Calculated properties

We ran DFT-PBEsol on pyrochlore yttrium dititanate and found that its G_iso is 106 GPa, its E_iso is 271 GPa, its Poisson's ratio of a randomly oriented polycrystal is 0.274, its C11 is 352 GPa, its C12 is 124 GPa and its C13 is 124 GPa. Experiment gives it a C11 of 329.5 GPa (single crystal, resonant ultrasound spectroscopy).
When zirconium dodecaboride (Fm-3m) is calculated with PBE0, the G_iso is 210 GPa, the E_iso is 490 GPa, the Poisson's ratio of a randomly oriented polycrystal is 0.169, the C11 is 438 GPa, the C12 is 152 GPa and the C13 is 152 GPa. In the lab, ZrB12 (Fm-3m) shows a C11 of 443 GPa (low-temperature measurement) and a C12 of 129 GPa (low-temperature measurement).
We ran vdW-DF2 on L12 NbRh3 and found that its G_iso is 116 GPa, its E_iso is 291 GPa, its Poisson's ratio of a randomly oriented polycrystal is 0.260, its C11 is 318 GPa, its C12 is 144 GPa and its C13 is 144 GPa.
When chalcopyrite copper aluminum disulfide (I-42d) is calculated with SCAN, the G_iso is 39.2 GPa, the E_iso is 103 GPa, the Poisson's ratio of a randomly oriented polycrystal is 0.309, the C11 is 120 GPa, the C12 is 70.5 GPa and the C13 is 74.8 GPa.
When B20 iron monosilicide is calculated with r2SCAN0, the G_iso is 115 GPa, the E_iso is 270 GPa and the Poisson's ratio of a randomly oriented polycrystal is 0.179. Experiment gives it a shear modulus of 116.5 GPa (ultrasonic interferometry with synchrotron X-rays) and a Young's modulus of 310 GPa.
When θ-copper dialuminide (I4/mcm) is calculated with BLYP, the G_iso is 27.2 GPa, the E_iso is 73.3 GPa, the Poisson's ratio of a randomly oriented polycrystal is 0.348, the C11 is 142 GPa, the C12 is 54.4 GPa and the C13 is 50.1 GPa. When it is measured, the shear modulus is 41.4 GPa (4.2 K, ultrasonic pulse-echo), the Young's modulus is 109.9 GPa (theta phase, 4.2 K, pulse-echo-overlap ultrasound) and the Poisson's ratio is 0.34 (4.2 K, ultrasonic pulse-echo).
When cesium thiocyanate (Pnma) is calculated with PBE+D3, the G_iso is 4.14 GPa, the E_iso is 11.2 GPa, the Poisson's ratio of a randomly oriented polycrystal is 0.353, the C11 is 18.8 GPa, the C12 is 6.4 GPa and the C13 is 14.4 GPa.
When gadolinium hexaboride (Pm-3m) is calculated with DFT-PBEsol, the G_iso is 97.0 GPa, the E_iso is 246 GPa, the Poisson's ratio of a randomly oriented polycrystal is 0.265, the C11 is 479 GPa, the C12 is 22.2 GPa and the C13 is 22.2 GPa. Experiment gives GdB6 (Pm-3m) a Young's modulus of 209 GPa (polycrystal, 96.7% dense), a C11 of 467 GPa (single crystal, 200 K, ultrasonic) and a C12 of 51 GPa (single crystal, 200 K, ultrasonic).
When beta-cobalt aluminide is calculated with PBE+D3, the G_iso is 132 GPa, the E_iso is 324 GPa, the Poisson's ratio of a randomly oriented polycrystal is 0.224, the C11 is 331 GPa, the C12 is 128 GPa and the C13 is 128 GPa. Experimentally, it has a Young's modulus of 300 GPa (B2, 250 K).
We ran AM05 on manganese bismuth telluride (R-3m) and found that its G_iso is 14.2 GPa, its E_iso is 34.3 GPa, its Poisson's ratio of a randomly oriented polycrystal is 0.210, its C11 is 58.8 GPa, its C12 is 16.8 GPa and its C13 is 10.6 GPa.
We ran PBE0 on helvine (Be3Mn4Si3O12S) and found that its G_iso is 48.9 GPa, its E_iso is 129 GPa, its Poisson's ratio of a randomly oriented polycrystal is 0.324, its C11 is 175 GPa, its C12 is 95.9 GPa and its C13 is 95.9 GPa.
We ran revPBE+D3 on scheelite-type BaMoO4 (I41/a) and found that its G_iso is 24.3 GPa, its E_iso is 63.9 GPa, its Poisson's ratio of a randomly oriented polycrystal is 0.312, its C11 is 88.7 GPa, its C12 is 48.6 GPa and its C13 is 39.7 GPa.
When antifluorite magnesium stannide (Fm-3m) is calculated with vdW-DF2, the G_iso is 22.7 GPa, the E_iso is 55.5 GPa, the Poisson's ratio of a randomly oriented polycrystal is 0.221, the C11 is 57.3 GPa, the C12 is 21.2 GPa and the C13 is 21.2 GPa. In the lab, it shows a shear modulus of 34.2 GPa (single crystal, isotropic average of measured single-crystal elastic constants), a C11 of 82.4 GPa (sound velocities) and a C12 of 20.8 GPa (300 K).
When beryllium aluminum silicate (P6/mcc) is calculated with revPBE, the G_iso is 71.3 GPa, the E_iso is 187 GPa, the Poisson's ratio of a randomly oriented polycrystal is 0.309, the C11 is 277 GPa, the C12 is 115 GPa and the C13 is 107 GPa. When it is measured, the shear modulus is 78.8 GPa (beryl, single crystal, 298 K), the Poisson's ratio is 0.309 (beryl, single crystal, 298 K, sample of density 2.698 g/cm3, Hill average from single-crystal elastic constants, ultrasonic pulse), the C11 is 280 GPa (beryl, single crystal, 298 K), the C12 is 128.9 GPa (hexagonal, single crystal, 298 K) and the C13 is 114.5 GPa (beryl, single crystal, 298 K).
We ran HSE06+D3 on lanthanum zirconate (Fd-3m) and found that its G_iso is 95.2 GPa, its E_iso is 243 GPa, its Poisson's ratio of a randomly oriented polycrystal is 0.275, its C11 is 298 GPa, its C12 is 121 GPa and its C13 is 121 GPa. As measured, it has a shear modulus of 94.2 GPa (pyrochlore, ceramic, 298 K, fully dense value, ultrasonic pulse-echo), a Young's modulus of 238.8 GPa (pyrochlore, ceramic, 298 K, fully dense value, ultrasonic pulse-echo) and a Poisson's ratio of 0.28.
When inverse spinel nickel ferrite (Imma) is calculated with vdW-DF2, the G_iso is 61.0 GPa, the E_iso is 162 GPa and the Poisson's ratio of a randomly oriented polycrystal is 0.327. Measurements on NiFe2O4 (Fd-3m) find a shear modulus of 73.4 GPa (polycrystal, 298 K), a Young's modulus of 180 GPa and a Poisson's ratio of 0.327 (polycrystal, 298 K).
We ran optB86b-vdW on huntite-type gadolinium iron borate and found that its G_iso is 46.9 GPa, its E_iso is 129 GPa, its Poisson's ratio of a randomly oriented polycrystal is 0.371, its C11 is 298 GPa, its C12 is 181 GPa and its C13 is 103 GPa.
When A-type lanthanum oxide is calculated with optB88-vdW, the G_iso is 42.2 GPa, the E_iso is 113 GPa, the Poisson's ratio of a randomly oriented polycrystal is 0.342, the C11 is 206 GPa, the C12 is 124 GPa and the C13 is 83.1 GPa.
When 3C-silicon carbide is calculated with BEEF-vdW, the G_iso is 191 GPa, the E_iso is 441 GPa, the Poisson's ratio of a randomly oriented polycrystal is 0.153, the C11 is 388 GPa, the C12 is 124 GPa and the C13 is 124 GPa. Experiment gives it a shear modulus of 168.3 GPa (β, cubic), a Young's modulus of 414 GPa (polycrystal, chemically vapor-deposited), a Poisson's ratio of 0.19 (β), a C11 of 390 GPa (cubic) and a C12 of 142 GPa (zinc blende (3C, beta), quoted earlier experiment).
We ran LAK on rhombohedral bismuth selenide (R-3m) and found that its G_iso is 15.8 GPa, its E_iso is 39.8 GPa, its Poisson's ratio of a randomly oriented polycrystal is 0.255, its C11 is 74.7 GPa, its C12 is 21.4 GPa and its C13 is 13.9 GPa. As measured, Bi2Se3 (R-3m) has a Young's modulus of 70 GPa (film, on c-plane sapphire, approximate, Berkovich nanoindentation).
When CeCu2Si2 (I4/mmm) is calculated with PBE+D3, the G_iso is 82.7 GPa, the E_iso is 204 GPa, the Poisson's ratio of a randomly oriented polycrystal is 0.235, the C11 is 230 GPa, the C12 is 58.2 GPa and the C13 is 92.3 GPa.
When V2AlC MAX phase (P63/mmc) is calculated with LAK, the G_iso is 138 GPa, the E_iso is 332 GPa, the Poisson's ratio of a randomly oriented polycrystal is 0.204, the C11 is 353 GPa, the C12 is 94.3 GPa and the C13 is 110 GPa. Experiment gives V2AlC (P63/mmc) a shear modulus of 116 GPa (polycrystal, ultrasonic speeds of sound), a Young's modulus of 277 GPa (polycrystal, sound velocity) and a Poisson's ratio of 0.2 (211 MAX phase).
When beryllium (P63/mmc) is calculated with vdW-DF3-opt2, the G_iso is 158 GPa, the E_iso is 332 GPa, the Poisson's ratio of a randomly oriented polycrystal is 0.0500, the C11 is 310 GPa, the C12 is 25.5 GPa and the C13 is 13.7 GPa. In the lab, it shows a shear modulus of 143 GPa (hcp), a Young's modulus of 293 GPa (polycrystal, commercial sheet), a Poisson's ratio of 0.033 (single crystal, Hill average of measured single-crystal constants), a C11 of 292.3 GPa (single crystal, 298 K, adiabatic), a C12 of 27.6 GPa (hexagonal, single crystal, 75 K) and a C13 of 14 GPa (hcp, single crystal).
When chalcopyrite zinc tin phosphide (I-42d) is calculated with revPBE, the G_iso is 38.0 GPa, the E_iso is 94.2 GPa, the Poisson's ratio of a randomly oriented polycrystal is 0.241, the C11 is 94.3 GPa, the C12 is 43.2 GPa and the C13 is 43.4 GPa.